Simulation summary

| formula | symmetry | case | theory | remark | result | measured |
|---|---|---|---|---|---|---|
| tetragonal Ag5F4I | I4/m | biaxial ε∥ = +1.5%, (001) plane | HSE06 hybrid DFT | - | strain component in the direction normal to (001) -1.412 % | - |
| hexagonal molybdenum gallium carbide (Mo3GaC2) | P6_3/mmc | - | OFR2 | - | density of states within about 0.4 eV of the Fermi energy 0.680 states/eV per atom | - |
| tetragonal Co4CdIn3 intermetallic | P4/mmm | - | r2SCAN meta-GGA | - | heat of formation 0.30 eV atom⁻¹ | - |
| rhombohedral Pb2CGe | R3m | ε_[0001] = -1.5%, uniaxial | DFT (PBEsol) | - | density of states within about 0.2 eV of the Fermi energy 0.247 states/eV per atom; mean Fermi velocity ⟨vF⟩ 5.537 10⁵ m/s; strain energy per atom 1.235 meV per atom; uniaxial stress (tension positive) -1.199 GPa | - |
| Co2S | Cmcm | - | PBEsol+DMFT | - | maximum PM-phase persistent d-shell moment 0.317 μ_B; instantaneous d-shell moment (maximum over sites) 1.502 μ_B; mass enhancement m*/m 1.645 | - |
| monoclinic HgCu2SiSeTe3 | Cm | Cm ordering, 67% unlike pairs | HSE06 hybrid DFT | - | computed E_gap 0.74 eV | - |
| Ti2SiGe | C2/m | - | r2SCAN meta-GGA | - | lattice parameter a 8.431 Å; unit-cell edge length b 3.649 Å; cell parameter along the c axis 8.921 Å; D_calc 5.338 g/cm^3; average distance from each atom to its closest neighbor 2.617 Å; angle between the a and c axes of the conventional cell 117.0 ° | - |
| tetragonal tantalum cobalt silicide (Ta5CoSi2) | P-4m2 | - | r2SCAN meta-GGA | - | density of states within about 0.2 eV of the Fermi energy 0.622 states/eV per atom; Hill shear modulus 85.87 GPa; E_Hill 227.1 GPa; elastic tensor component C11 382.1 GPa; elastic tensor component C12 124.9 GPa; elastic tensor component C13 112.8 GPa | - |
| rhombohedral SiCl3 | R-3 | - | PBEsol+D3(BJ) | - | computed E_gap 5.02 eV | - |
| trigonal Mo3TiS6Te2 | P3m1 | biaxial ε∥ = +1.6%, (0001) plane | HSE06+D3(BJ) | - | computed E_gap 0.00 eV | - |
| PO2 | Im-3 | - | DD-r2SCANH | - | reflectance at 589 nm 6.803 %; n at 589 nm 1.706; k at 589 nm 0.000; n at 193 nm 2.137; k at 193 nm 0.010 | - |
| rhombohedral FeCaSb2O6 | R3 | - | DFT (PBEsol) | - | Hill shear modulus 30.83 GPa; E_Hill 81.57 GPa; elastic tensor component C11 196.8 GPa; elastic tensor component C12 127.4 GPa; elastic tensor component C13 70.73 GPa; elastic tensor component C33 50.26 GPa | - |
| triclinic ordered Rb0.5K0.5C | P-1 | - | PET-OMAD-S (machine-learned potential) | - | Hill shear modulus 7.18 GPa; E_Hill 18.74 GPa; maximum zone-centre phonon frequency ω_max of the modelled cell 1839 1/cm; configurational energy (Pmmn ordering taken as zero) 20.13 meV per atom; Poisson's ratio from the Hill-averaged bulk and shear moduli 0.304; polycrystalline longitudinal sound velocity 3.333 km/s | - |
| tetragonal Sc5GeS4 | I4/m | - | SevenNet-l3i5 (machine-learned potential) | - | average volume per atom 18.7 Å³/atom | - |
| monoclinic Ag7Al3 intermetallic | C2/m | +0.75% [001]/[010] shear strain | DFT (PBEsol) | doubtful | density of states within about 0.2 eV of the Fermi energy 0.238 states/eV per atom | - |
| Pb2GeTe4 | P21/m | - | r2SCAN meta-GGA | - | density of states within about 0.4 eV of the Fermi energy 0.197 states/eV per atom | - |
| AlGeS3 | P-31m | - | PET-OMAD-S+D3(BJ) (machine-learned potential) | - | elastic tensor component C44 2.92 GPa; Poisson's ratio from the Hill-averaged bulk and shear moduli 0.295 | - |
| monoclinic indium sulfide (In2S3) | Cm | - | GLLB-SC | - | average electron effective mass 0.33 mₑ | - |
| monoclinic Ag2CO3 | - | - | G0W0+BSE | - | exciton binding energy (lowest direct state) 0.571 eV; n_BSE(589 nm) 1.987 | - |
| orthorhombic Al3Pd2RhY2La | Amm2 | ε_[001] = -3%, uniaxial | WC | - | density of states within about 0.2 eV of the Fermi energy 0.641 states/eV per atom | - |
| CrAu5 | Pm | - | HSEsol | - | computed E_gap 0.00 eV | - |
| trigonal sodium lithium zinc sulfide (NaLiZnS2) | P3m1 | - | PET-OMat-S (machine-learned potential) | - | average volume per atom 18.7 Å³/atom | - |
| CaLaAuSSe2 | Cmcm | - | M08-SO | - | computed E_gap 3.92 eV | - |
| rhombohedral yttrium oxide (Y3O2) | R-3m | keeping the Y3N2 lattice | DFT (PBEsol) | doubtful: the average over energy may be far from the value at the Fermi level itself, and can even change the other way | density of states within about 0.2 eV of the Fermi energy 0.830 states/eV per atom | - |
| cubic KAt | F-43m | - | r2SCAN meta-GGA | - | heat of formation -1.59 eV atom⁻¹ | - |
| monoclinic GeBiSbTe4 | Cm | - | HSE06 hybrid DFT | - | computed direct gap Eg,dir 0.556 eV | GeBiSbTe4 (trigonal, R-3m): band gap = 0.2 eV |
| Ti2Pt3S3Se7 | P3m1 | at 2 GPa | r2SCAN+D3(BJ) | - | volumetric change -5.086 % | - |
| cubic manganese carbide (Mn23C6) | Fm-3m | - | DFT (PBEsol) | doubtful | average volume per atom 9.3 Å³/atom | volume = 10.25 Å³/atom (298 K, diffraction) |
| α-cristobalite GeO2 | - | +3.6% [100]/[001] shear strain | PET-OMAD-S (machine-learned potential) | - | strain energy per atom 2.591 meV per atom; shearing stress (τ) 1.548 GPa | - |
| CrCo2Te4 | C2/m | on the lattice of CrRh2Te4 | DFT (PBEsol) | - | net magnetization 0.59 μB/atom | - |
| Zr4FeNi | I422 | - | PET-OMat-S (machine-learned potential) | - | heat of formation -0.23 eV atom⁻¹ | - |
| cubic Tl2SbBi | F-43m | - | SCAN+rVV10 | doubtful: it includes the strain energy of another functional's geometry | configurational energy (P-4m2 ordering taken as zero) 0.952 meV per atom | - |